First-principles data

Calculations on the (010) surface of PbSnS3 [Pnma] (7.8 Å film) with PBEsol yield a mean distance to the nearest neighbour of 2.466 Å, a distance between the film's outermost nuclei of 8.380 Å and a shortest distance between two atoms of 2.369 Å. Calculations on a (001) slab of Hf6Fe5Ni [Immm, orthorhombic] (d_slab = 6.6 Å) with PBEsol yield a density of states within about 0.2 eV of the Fermi level of 1.133 states/eV per atom, a spin polarisation near the Fermi level of -33.87 % and a largest spin moment on one atom of 0.843 μB. Calculations on Hf3Zr2Se10 [C2/m, monoclinic] with MACE-MPA-0+D3(BJ) (machine-learned potential) yield a bulk modulus of 30 GPa. Calculations on half-Heusler ErAuSn [F-43m, cubic] with LDA yield a theoretical band gap of 0.00 eV. Calculations on a (11-20) slab of RhAl3 [P63/mmc, hexagonal] (d_slab = 10.6 Å) with r2SCAN yield a density of states within about 0.2 eV of the Fermi level of 0.252 states/eV per atom. With SOGGA, we obtain for the (110) surface of Ti3Co2Cu [P4/mmm] (8.3 Å film) a magnetic moment of 0.05 μB/atom. Calculations on the Ti_Sr defect in B1 SrO (substitution level 1/16) with mBEEF yield a substitution energy of 2.72 eV. Calculations on the Si_P defect (site 2 of 5) in In6P5As [Pm, monoclinic] (substitution level 1/10) with PBEsol yield a substitution energy of 1.59 eV. With r2SCAN, we obtain for the Sb_As defect (site 3 of 3) in Al7P2As5 [Imm2, orthorhombic] (substitution level 1/10) a lattice constant a of 3.998 Å, a lattice constant b of 28.01 Å, a lattice constant c of 5.650 Å, a mean distance from the doped site to its 4 nearest neighbours of 2.607 Å and a change in volume per atom of 1.847 %. With PBEsol, we obtain for a (100) slab of θ-Al2O3 [C2/m, monoclinic] (d_slab = 11.5 Å) a surface energy of 0.75 J/m2. As measured, Al2O3 (phase not stated) has a mean surface energy of 0.905 J/m² (polycrystal). With HSE06, we obtain for the Ge_Ga defect (site 1 of 2) in GaAlSb2 [P-4m2, tetragonal] (substitution level 1/6) a theoretical widest gap near the Fermi level of 0.582 eV and a theoretical gap between filled and empty levels of 0.000 eV. With HSE06, we obtain for a (110) slab of Ti2NbIn [Fm-3m, cubic] (d_slab = 6.9 Å) a density of states within about 0.2 eV of the Fermi level of 0.885 states/eV per atom. With r2SCAN, we obtain for AgCu2AlS4 [I-42m, tetragonal] a density of states within about 0.4 eV of the Fermi level of 0.637 states/eV per atom. Calculations on a (11-20) slab of Sr2RhGa [R3m, rhombohedral] (d_slab = 8.6 Å) with r²SCAN+D3(BJ) yield a surface energy of 0.79 J/m2. With MGGAC, we obtain for a (001) slab of V2Pt [Fmmm, orthorhombic] (d_slab = 17.6 Å) a work function of 4.91 eV. Calculations on MnPd4 [I4/m, tetragonal] with r²SCAN+SOC (remark: not the ground state) yield a magnetic moment of 1.07 μB/atom. Calculations on CrS2 [R3m, rhombohedral] with r²SCAN+D3(BJ) yield a lattice constant a of 3.030 Å, a lattice constant c of 18.16 Å, a density of 4.005 g/cm³, a mean distance to the nearest neighbour of 2.275 Å and a mean spacing of the layers of 6.053 Å. With revTPSS, we obtain for Nb3WPt2Al6 [R3m, rhombohedral] (remark: doubtful: it includes the strain energy of another functional's geometry) an energy of mixing from W2PtAl3 and Nb2PtAl3 in the R-3m structure of -16.51 meV/atom. Calculations on FeTi2Si2 [P4/mbm, tetragonal] with rev-vdW-DF2 (remark: doubtful: it includes the strain energy of another functional's geometry) yield a formation energy of -0.67 eV/atom. Calculations on the H_O defect in rhombohedral LaGaO3 [R-3c, rhombohedral] (substitution level 1/18) with r2SCAN yield a theoretical widest gap near the Fermi level of 3.715 eV and a theoretical gap between filled and empty levels of 0.000 eV. In the lab, undoped LaGaO3 (Pnma) shows a band gap of 4.4 eV. Calculations on the In_Ga defect in Sr6RhGa2 [P31m, trigonal] (substitution level 1/6) with PBEsol yield a density of states within about 0.4 eV of the Fermi level of 0.758 states/eV per atom. With HSE06, we obtain for Ba3RuSb2O6 [P-3m1, trigonal] a theoretical band gap of 0.00 eV. With r²SCAN+SOC, we obtain for a (001) slab of IrPt [I41/amd, tetragonal] (d_slab = 15.5 Å) a work function of 5.67 eV. With r²SCAN+SOC, we obtain for Ta2RuRhGaAl [Amm2, orthorhombic] a theoretical band gap of 0.00 eV.